Simulation summary

PBE+D3(BJ) run on LiI in Fm-3m finished: atomic volume = 25 A^3/atom [observed: volume = 27.00 Å³/atom (diffraction)]